First-principles data

SevenNet-l3i5 (machine-learned potential) predicts that La2RuAlO6 [Fm-3m] has a mean atomic volume of 11.9 Å³ per atom. PBE+D3(BJ) gives K4HF3 [P4/mmm] (remark: doubtful: it includes the strain energy of another functional's geometry) a formation energy of -2.18 eV atom⁻¹. DFT-LDA gives chalcopyrite magnesium silicon nitride a minimum optical phonon frequency ω_min at the Γ point (imaginary modes negative) of 301.7 cm^-1. LAK predicts that iron cobalt nitride (Fe2Co2N) [P4/mmm] (-1.2% biaxial strain parallel to (001)) has a magnetic moment per atom of 1.81 Bohr magnetons per atom. GW (G0W0 from PBE) predicts that O1-nickel dioxide (+1.5% biaxial strain parallel to (0001)) has a theoretical Eg of 1.40 eV. HSEsol predicts that gallium aluminum nitride (Ga2AlN3) [P6_3mc] has a theoretical direct band gap of 3.808 eV. In experiments on Ga2AlN3 (alloy, P63mc), the band gap is 4.09 eV (film, photoluminescence peak). DFT (PBE) gives intermetallic Fe3Co5 [Pmm2] a mean atomic volume of 11.3 Å³ per atom. DFT-LDA predicts that Al2NP [Amm2] (remark: doubtful: it includes the strain energy of another functional's geometry) has a formation energy of -0.41 eV atom⁻¹. DFT (PBEsol) gives Fe2CoNi [Cmcm] (on the lattice of Fe2CoPd) a mean nearest-neighbour (NN) spacing of 2.462 angstrom and a mean bond length between the Ni site and its 14 nearest neighbours of 2.698 angstrom. PBE+rVV10L predicts that intermetallic TaAl [P4/mmm] (remark: without LO-TO splitting) has a maximum zone-center phonon frequency (no LO-TO splitting) of 301 cm^-1. PW91 predicts that 6H-SiC [P63mc] (started as P63mc) has a theoretical Eg of 2.06 eV. Experiment gives it a band gap of 2.86 eV (6H, 300 K). DFT (PBEsol) gives yttrium scandium oxide (Y3ScO6) [P3m1] a formation energy of -3.60 eV atom⁻¹. DFT (PBE) predicts that sodium strontium iron phosphide (NaSr4Fe10P10) [I4/m] has an a of 8.501 angstrom and a c of 11.34 angstrom. DFT (PBEsol) gives RbPbIClBr [Pmmm] (on the lattice of CsPbIClBr) a mean nearest-neighbour (NN) spacing of 3.157 angstrom and a mean bond length between the Rb site and its 12 nearest neighbours of 4.202 angstrom. PBE+U gives intermetallic Be7EuAu3 [R-3c] a mean atomic volume of 14.5 Å³ per atom. SCAN predicts that rock-salt yttrium nitride has a mean atomic volume of 14.6 Å³ per atom. In experiments on it, the volume is 14.65 Å³/atom (diffraction). HSE06 hybrid DFT predicts that lead zirconium titanium oxide (Pb3ZrTi2O9) [P4mm] has a theoretical Eg of 3.14 eV. PBE+D3(BJ) gives AlTaSe4 [P-6m2] a calculated density of 6.948 g/cm3, a mean nearest-neighbour (NN) spacing of 2.575 angstrom, an a of 3.467 angstrom, a c of 24.05 angstrom and a mean bond length between the Se site and its 3 nearest neighbours of 2.576 angstrom. GFN1-xTB (tight binding) predicts that 3R-tungsten disulfide (ε_[11-20] = +0.8%, uniaxial) has a mean atomic volume of 17.0 Å³ per atom. In the lab, unstrained WS2 (R3m) shows a volume of 17.74 Å³/atom (diffraction). optB88-vdW predicts that LuScSi2O7 [C2] (+1.2% biaxial strain in the (100) plane) has a harmonic average of the effective mass of holes over crystal directions of 3.211 m₀. HSE06@PBE predicts that barium bismuth niobium oxide (Ba2BiNbO6) [Amm2] has a theoretical direct band gap of 1.660 eV. Experimentally, Ba2BiNbO6 (double perovskite, R-3) has a smallest direct gap of 3.24 eV (film, UV-vis transmission and reflection). DFT (PBEsol) predicts that titanium niobium tantalum carbide (Ti2NbTa2C5) [R3m] (P = 1.5 GPa) has a mean atomic volume of 10.5 Å³ per atom. SevenNet-l3i5 (machine-learned potential) gives ScAlO3 [R3] a B0 of 160 GPa. When ScAlO3 (GdFeO3-type perovskite, Pnma) is measured, the bulk modulus is 218 GPa (isothermal, from high-pressure compression). DFT (PBEsol) gives SrNb2O6 (strontium metaniobate) [P4/mmm] (+1.5% biaxial strain parallel to (001)) a minimum optical phonon frequency ω_min at the Γ point (imaginary modes negative) of -195.7 cm^-1, a direction-averaged optical dielectric constant of 6.185, an orientationally averaged refractive index in the long-wavelength limit of 2.487 and a birefringence Δn (ne − no) of -0.023. DFT (PBE) gives cesium rubidium chloride (Cs3RbCl4) [Cmmm] (ε_biax = +2% in the (001) plane, all other strains zero) a mean nearest-neighbour (NN) spacing of 3.612 angstrom, a shortest Rb nearest-neighbour distance of 3.594 angstrom and a longest Rb–X distance (X = first-shell neighbor) of 3.594 angstrom. r2SCAN meta-GGA predicts that GeSi3O8 [P3] (-1.5% biaxial strain parallel to (0001)) has a theoretical direct band gap of 5.552 eV. DFT (PBE) gives HfSnSi2O8 [I-4m2] (+2% biaxial strain parallel to (110)) an εzz (z normal to the (110) plane) of -2.317 %. DFT (PBE) gives ZnF2 [Fm-3m] a minimum optical phonon frequency ω_min at the Γ point (imaginary modes negative) of 171.1 cm^-1 and a direction-averaged optical dielectric constant of 2.801. DFT (PBE) predicts that strontium hafnium titanium oxide (Sr2HfTiO6) [Amm2] has a B0 of 129 GPa. r2SCAN+rVV10 gives IF3 (iodine trifluoride) [Cmc2_1] (remark: doubtful) a mean atomic volume of 16.5 Å³ per atom. DFT (PBEsol) predicts that Ta2SiGe [Pmm2] (ε_[010] = +0.5%, uniaxial) (remark: without LO-TO splitting) has a maximum zone-center phonon frequency (no LO-TO splitting) of 370 cm^-1. DFT (PBEsol) predicts that vanadium niobium oxide (VNbO4) [Cmmm] ((110)-layered antiferromagnetic order) has a calculated density of 5.346 g/cm3 and a mean nearest-neighbour (NN) spacing of 1.971 angstrom.